1. TaMoCN in R3m, no. 160, in the TaNbCN lattice: r²SCAN density of states within about 0.2 eV of the Fermi level 0.365 states/eV per atom, mean Fermi velocity 5.544 10⁵ m/s, Drude plasma energy (mean over directions) 5.451 eV, Drude plasma energy (in the basal plane) 6.446 eV, Drude plasma energy (along c) 2.460 eV, resistivity times mean free path, ρλ (mean over directions) 10.16 10⁻¹⁶ Ω m²
2. Ru2Ni in P-3m1, no. 164, +2.4% biaxial (0001) strain at constant perpendicular cell length: PBEsol density of states within about 0.2 eV of the Fermi level 1.455 states/eV per atom, mean Fermi velocity 3.488 10⁵ m/s, Drude plasma energy (mean over directions) 7.095 eV, Drude plasma energy (in the basal plane) 7.711 eV, Drude plasma energy (along c) 5.666 eV, resistivity times mean free path, ρλ (mean over directions) 4.513 10⁻¹⁶ Ω m²
3. Mn2As in P4/nmm, no. 129: optB88-vdW+SOC density of states within about 0.2 eV of the Fermi level 1.029 states/eV per atom, largest spin moment on one atom 3.393 μB, largest orbital moment on one atom, in size 0.022 μB [experiment: ordered moment 3.7 μB (tetragonal, powder, for Mn, Mn(I) site, neutron diffraction)]
4. NbAu2 in P6/mmm, no. 191, under 12 GPa: WC density of states within about 0.2 eV of the Fermi level 0.300 states/eV per atom, mean Fermi velocity 6.436 10⁵ m/s
5. BaSrZn4 in Imm2, no. 44: HSE06 density of states within about 0.2 eV of the Fermi level 0.486 states/eV per atom
6. Pd5Zn2Cu in I4/mmm, on the lattice of Pd5Au2Cu: BEEF-vdW (remark: doubtful) density of states within about 0.2 eV of the Fermi level 0.756 states/eV per atom
7. TaMoAu2 in Cmmm, no. 65: r²SCAN density of states within about 0.2 eV of the Fermi level 0.846 states/eV per atom, mean Fermi velocity 4.302 10⁵ m/s, Drude plasma energy (mean over directions) 5.849 eV, resistivity times mean free path, ρλ (mean over directions) 7.991 10⁻¹⁶ Ω m²
8. Sc6Al2O in Fm-3m, no. 225: TM density of states within about 0.2 eV of the Fermi level 1.038 states/eV per atom
9. HfZrMn4 in F-43m, no. 216, +1% [110] uniaxial strain, lateral dimensions fixed: PBEsol density of states within about 0.2 eV of the Fermi level 1.077 states/eV per atom, spin polarisation near the Fermi level 38.19 %, largest spin moment on one atom 0.867 μB, energy relative to the unstrained cell 1.141 meV/atom, uniaxial stress, positive in tension 2.698 GPa
10. GaTe in R-3m, no. 166: LDA density of states within about 0.2 eV of the Fermi level 0.031 states/eV per atom
11. AgSn5 in Cmmm, no. 65: PBEsol density of states within about 0.2 eV of the Fermi level 0.502 states/eV per atom, shear modulus (Hill average) 6.76 GPa, Young's modulus (Hill average) 19.53 GPa, Poisson's ratio (Hill average) 0.444, longitudinal speed of sound in a polycrystal 2.927 km/s, transverse speed of sound in a polycrystal 0.928 km/s
12. SnMoTe4 in P-6m2, no. 187: rMS-RPBEl density of states within about 0.2 eV of the Fermi level 0.309 states/eV per atom
13. MgZr3N in Pmmm, -3.6% biaxial strain in the (100) plane, other dimensions held: r²SCAN density of states within about 0.2 eV of the Fermi level 0.487 states/eV per atom, energy relative to the unstrained cell 45.79 meV/atom, mean in-plane stress, positive in tension -11.66 GPa
14. ZrCuIn in P63mc, no. 186: PBEsol density of states within about 0.2 eV of the Fermi level 0.321 states/eV per atom, shear modulus (Hill average) 64.83 GPa, Young's modulus (Hill average) 163.4 GPa, elastic constant C11 205.7 GPa, elastic constant C12 92.80 GPa, elastic constant C13 70.72 GPa
15. perovskite SrFeO3, +4.5% [001] uniaxial strain, lateral dimensions fixed: LDA+U density of states within about 0.2 eV of the Fermi level 0.307 states/eV per atom, spin polarisation near the Fermi level 7.60 %, largest spin moment on one atom 3.856 μB, energy relative to the unstrained cell 16.49 meV/atom, uniaxial stress, positive in tension 10.73 GPa [experiment: SrFeO3 (Pm-3m): ordered moment 2.96 μB (for Fe, at 2 K, by neutron diffraction, on a single crystal)]
16. Hf2Ta2CN3 in P3m1, no. 156, in the Hf2Zr2CN3 lattice: HSE06 density of states within about 0.2 eV of the Fermi level 0.307 states/eV per atom